Calculations on the (0001) tungsten disulfide surface [#187] (against: water) with HSE06, as a correction to r2SCAN+rVV10 yield an IP_HSE06 of 5.57 eV and an electron affinity (EA) from the HSE06 hybrid functional of 3.80 eV. As measured, WS2 (R3m) has an ionisation energy of 5.74 eV (film, 1 layer) and an electron affinity of 3.62 eV (film, 1 layer, inverse photoemission with UPS).
With HSE06, as a correction to r2SCAN+rVV10, we obtain for the (172) PbGe6O14 surface [#12] an IP_HSE06 of 8.76 eV and an EA (HSE06, most stable surface) of 6.05 eV.